Computed values

DD-RSH-CAM with spin-orbit coupling run on xenotime yttrium(III) phosphate (I4_1/amd, No. 141) finished: calculated energy band gap = 10.04 eV; vs experiment: optical gap 8.55 eV (powder, 7 K, exciton peak in VUV luminescence excitation spectrum)
r2SCAN meta-GGA run on orthorhombic YRhIn (Pnma, No. 62) finished: volume per atom = 21.1 A^3/atom